Calculated properties

We ran MACE-MPA-0 (machine-learned potential) on tetragonal Ba2RuNbO6 in P4/mmm, No. 123 and found that its shear modulus (Hill average) is 70.68 GPa, its Young's modulus (Hill average) is 184.1 GPa, its elastic constant C11 is 256.1 GPa, its elastic constant C12 is 105.0 GPa, its elastic constant C13 is 113.8 GPa and its elastic constant C33 is 220.3 GPa.
When monoclinic NiAl7 in C2/m, No. 12 ((001) in-plane biaxial strain of -0.75%) is calculated with PBEsol, the lattice constant a is 17.78 Å, the lattice constant b is 2.800 Å, the lattice constant c is 4.797 Å, the density is 3.452 g/cm³, the mean distance to the nearest neighbour is 2.658 Å and the shortest distance from Ni to its first shell of neighbours is 2.567 Å.
Experimentally, unstrained CuInW2O8 (C2/c) has a volume of 11.68 Å³/atom (diffraction). When monoclinic CuInW2O8 in P2, No. 3 (under uniaxial strain of -2% in the [001] direction) is calculated with PBEsol, the volume is 11.4 Å³ per atom.
In experiments on unstrained SiO2 (quartz, P3121), the static permittivity is 4.5 (at 1.8 GHz). When low quartz (silicon dioxide) ((0001) in-plane biaxial strain of +2%) is calculated with PBEsol+D3(BJ)-ATM, the static dielectric constant is 4.7.
When TiCu in P-6m2 is calculated with r²SCAN, the density of states within about 0.2 eV of the Fermi level is 1.019 states/eV per atom and the mean Fermi velocity is 3.114 10⁵ m/s.
We ran HSE06@PBE on trigonal Al2BAs3 in P3m1, No. 156 and found that its theoretical smallest direct gap is 1.109 eV.
When monoclinic HfWTi2O8 in Pm, No. 6 ((001) in-plane biaxial strain of -0.5%) is calculated with PBEsol, the lattice constant a is 4.697 Å, the lattice constant b is 2.978 Å, the lattice constant c is 9.495 Å, the density is 7.328 g/cm³, the mean distance to the nearest neighbour is 1.964 Å and the shortest distance from Ti to its first shell of neighbours is 1.919 Å.
Experiment gives Al2GaN3 (alloy, P63mc) a band gap of 4.87 eV (film, optical transmittance and reflectance). We ran PBE on monoclinic Al2GaN3 in Cm, No. 8 and found that its theoretical smallest direct gap is 3.325 eV.
When Ga2AlAs3 in P3m1 (+1.2% biaxial strain in the (0001) plane) is calculated with GFN1-xTB (tight binding), the energy relative to the unstrained cell is 2.687 meV/atom and the mean in-plane stress, positive in tension is 1.499 GPa.
We ran PBE on monoclinic Cd3Ga2SnO8 in Cm, No. 8 ((100) in-plane biaxial strain of -2%) and found that its energy relative to the unstrained cell is 6.813 meV/atom and its mean in-plane stress, positive in tension is -4.030 GPa.
We ran PBE on monoclinic LiPSe2 in Cm, No. 8 (same cell size and shape as LiAsSe2) and found that its theoretical smallest direct gap is 0.256 eV.
We ran PBEsol on Sc3Al2N5 in R-3m and found that its lattice constant a is 3.053 Å, its lattice constant c is 37.34 Å, its density is 4.278 g/cm³, its mean distance to the nearest neighbour is 2.146 Å, its shortest distance from Al to its first shell of neighbours is 2.089 Å and its longest distance from Al to its first shell of neighbours is 2.110 Å.
Experimentally, unstrained PdSeS (alloy, Pbca) has a band gap of 0.65 eV. We ran r²SCAN on monoclinic PdSeS in P2_1/c, No. 14 (under uniaxial strain of +2% in the [001] direction) and found that its theoretical band gap is 0.00 eV.
When orthorhombic SrPbTiSnO6 in Pmm2, No. 25 is calculated with MACE-MPA-0 (machine-learned potential), the volume is 13.4 Å³ per atom.
We ran PBEsol on hexagonal Ru2Ga in P6_3/mmc, No. 194 and found that its density of states within about 0.2 eV of the Fermi level is 1.086 states/eV per atom, its spin polarisation near the Fermi level is -3.99 % and its largest spin moment on one atom is 0.860 μB.
When GeSi3O8 in C2 (+2.4% biaxial strain in the (001) plane, other dimensions held) is calculated with HSE06@PBE, the theoretical band gap is 6.75 eV.